Simulation summary

Within TASK, rhombohedral LiAsSe2 [R3m, No. 160] is found to have a calculated band gap E_g of 1.2 eV. In experiments on LiAsSe2 (Cc), the band gap is 1.06 eV (powder).
Within HSE, ferroelectric LiNbO3 [R3c] (-2% biaxial strain in the (0001) plane) is found to have a calculated band gap E_g of 5.0 eV. When unstrained LiNbO3 (R3c) is measured, the optical gap is 3.8 eV (single crystal, onset of fundamental absorption, approximate).
tetragonal B2NAs [P-4m2, No. 115] (uniaxial strain ∥ [001]: -0.8%) was studied in CAM-B3LYP, where its calculated band gap E_g equals 3.9 eV.
Within HSEsol, trigonal Pt5S3Se5Te2 [P3m1, No. 156] (ε_biax = -2% in the (0001) plane) is found to have a calculated band gap E_g of 0.0 eV.